DFT results

Experimentally, CdTe (F-43m) has a = 6.483 Å (300 K). According to revPBE+D3, CdTe (cadmium telluride) has a lattice parameter a of 6.488 Å.

Experiment gives BaClF (P4/nmm) a = 4.394 Å (PbFCl type). At the optB88-vdW level, matlockite-type BaClF in P4/nmm shows a lattice parameter a of 4.383 Å and a cell parameter along the c axis of 7.250 Å.

At the BLYP level, LuNiSi3 (lutetium nickel silicide) in No. 65 shows a lattice parameter a of 3.971 Å, a lattice constant b of 21.032 Å and a cell parameter along the c axis of 3.989 Å.

As measured, Cs2CdSn3Se8 (P212121) has a = 7.934, b = 12.734, c = 18.539 Å (293 K, diffraction, on the paper's own axes). According to vdW-DF3-opt2, Cs2CdSn3Se8 in P212121 has a lattice parameter a of 7.950 Å, a lattice constant b of 12.535 Å and a cell parameter along the c axis of 18.524 Å.

In the lab, La2MgTiO6 (P21/c) shows a = 5.564 Å (powder XRD, on the paper's own axes). At the GGA-PBEsol level, La2MgTiO6 in P21/c shows a lattice parameter a of 5.525 Å, a lattice constant b of 5.575 Å, a cell parameter along the c axis of 9.569 Å and a crystallographic angle β of 125.15 degrees.

Experiment gives PrRu4P12 (Im-3) a = 8.042 Å (filled skutterudite). According to HSEsol, skutterudite PrRu4P12 has a lattice parameter a of 7.983 Å.

In the lab, ScAu2 (I4/mmm) shows a = 3.508, c = 8.725 Å (MoSi2 type). According to LAK, intermetallic ScAu2 in No. 139 has a lattice parameter a of 3.599 Å and a cell parameter along the c axis of 8.961 Å.

In experiments on CsBi3Se5 (Pnma), a = 22.74, b = 4.171, c = 12.472 Å (293 K, diffraction, on the paper's own axes). According to r2SCAN meta-GGA, CsBi3Se5 in Pnma has a lattice parameter a of 22.953 Å, a lattice constant b of 4.184 Å and a cell parameter along the c axis of 12.502 Å.

In experiments on CuMnO2 (C2/m), a = 5.592, b = 2.883, c = 5.892 Å (on the paper's own axes). At the HSE06+D3 level, CuMnO2 (copper manganese oxide) in No. 12 shows a lattice parameter a of 5.559 Å, a lattice constant b of 2.855 Å, a cell parameter along the c axis of 5.854 Å and a crystallographic angle β of 103.70 degrees.

In the lab, HoPt2 (Fd-3m) shows a = 7.591 Å (diffraction). At the r2SCAN meta-GGA level, intermetallic HoPt2 in No. 227 shows a lattice parameter a of 7.614 Å.

Experimentally, LuIr2 (Fd-3m) has a = 7.46 Å (diffraction). At the HSE06 hybrid DFT level, cubic Laves phase LuIr2 shows a lattice parameter a of 7.465 Å.

Measurements on DyNiSb (F-43m) find a = 6.308 Å (diffraction). According to GGA-PBE, half-Heusler DyNiSb has a lattice parameter a of 6.354 Å.

Measurements on HgF2 (Fm-3m) find a = 5.54 Å (fluorite type). According to LAK, cubic HgF2 has a lattice parameter a of 5.606 Å.

In experiments on InP (F-43m), a = 5.87 Å (cubic, single crystal). According to optB88-vdW, InP (indium phosphide) has a lattice parameter a of 5.950 Å.

Measurements on Ga4SnS7 (Pc) find a = 7.269, b = 6.361, c = 12.408 Å (293 K, X-ray diffraction, on the paper's own axes). At the DFT-LDA level, Ga4SnS7 in Pc shows a lattice parameter a of 7.150 Å, a lattice constant b of 6.252 Å, a cell parameter along the c axis of 12.243 Å and a crystallographic angle β of 107.01 degrees.

As measured, CeRu4P12 (Im-3) has a = 8.038 Å (filled skutterudite). At the r²SCAN-L level, CeRu4P12 in Im-3 shows a lattice parameter a of 8.093 Å.

According to GGA-PBE, LiV3O8 in P21/m has a lattice parameter a of 6.888 Å, a lattice constant b of 3.575 Å, a cell parameter along the c axis of 11.893 Å and a crystallographic angle β of 104.75 degrees.

Experiment gives SrF2 (Fm-3m) a = 5.8 Å (diffraction). According to OFR2, cubic SrF2 in Fm-3m has a lattice parameter a of 5.758 Å.

When SrCN2 (R-3m) is measured, a = 3.973, c = 15.028 Å (293 K, diffraction). At the rev-vdW-DF2 level, β-SrCN2 shows a lattice parameter a of 3.950 Å and a cell parameter along the c axis of 15.169 Å.

Experimentally, PdS (P42/m) has a = 6.429, c = 6.611 Å (tetragonal, single crystal, X-ray diffraction). At the PBE+D3 level, vysotskite (PdS) in P42/m shows a lattice parameter a of 6.428 Å and a cell parameter along the c axis of 6.603 Å.

In experiments on ScN (Fm-3m), a = 4.502 Å (rocksalt). According to r²SCAN+D4, rock-salt ScN in Fm-3m has a lattice parameter a of 4.484 Å.

According to GGA-PBEsol, Ba2V4Te3O18 in No. 15 has a lattice parameter a of 19.983 Å, a lattice constant b of 5.577 Å, a cell parameter along the c axis of 14.662 Å and a crystallographic angle β of 99.20 degrees.

When GaAs (F-43m) is measured, a = 5.65 Å (300 K). According to BLYP, GaAs (gallium arsenide) has a lattice parameter a of 5.859 Å.

As measured, HoRh2 (Fd-3m) has a = 7.426 Å (C15 Cu2Mg type). At the r²SCAN+D3 level, HoRh2 in Fd-3m shows a lattice parameter a of 7.425 Å.

Experiment gives SrGe2 (P-3m1) a = 4.104, c = 5.165 Å (diffraction). At the vdW-DF2 level, SrGe2 in P-3m1 shows a lattice parameter a of 4.307 Å and a cell parameter along the c axis of 5.288 Å.

According to AM05, NaLiHSiB3O8 in P21/c has a lattice parameter a of 6.811 Å, a lattice constant b of 13.953 Å, a cell parameter along the c axis of 7.772 Å and a crystallographic angle β of 124.57 degrees.

As measured, RbCu2VS4 (Ama2) has a = 7.382, b = 18.187, c = 5.413 Å (293 K, diffraction, on the paper's own axes). At the r²SCAN+D4 level, RbCu2VS4 in Ama2 shows a lattice parameter a of 7.331 Å, a lattice constant b of 18.199 Å and a cell parameter along the c axis of 5.370 Å.

According to vdW-DF2, GaCl3 (gallium chloride) in No. 12 has a lattice parameter a of 12.062 Å, a lattice constant b of 7.051 Å, a cell parameter along the c axis of 7.045 Å and a crystallographic angle β of 124.64 degrees.

In the lab, Ti2SnC (P63/mmc) shows a = 3.163, c = 13.675 Å. At the optB86b-vdW level, Ti2SnC MAX phase shows a lattice parameter a of 3.157 Å and a cell parameter along the c axis of 13.671 Å.

According to LAK, TlInP2Se6 in P-1 has a lattice parameter a of 6.635 Å, a lattice constant b of 7.918 Å, a cell parameter along the c axis of 12.440 Å, a lattice angle α of 100.79 degrees, a crystallographic angle β of 93.77 degrees and a lattice angle γ of 112.58 degrees.

In the lab, Cu3VS4 (P-43m) shows a = 5.391 Å (sulvanite, X-ray diffraction). According to revPBE, sulvanite (Cu3VS4) has a lattice parameter a of 5.503 Å.

Experiment gives Ho (P63/mmc) a = 3.578, c = 5.618 Å (hcp, 297 K). At the HSE06 hybrid DFT level, hcp Ho shows a lattice parameter a of 3.599 Å and a cell parameter along the c axis of 5.773 Å.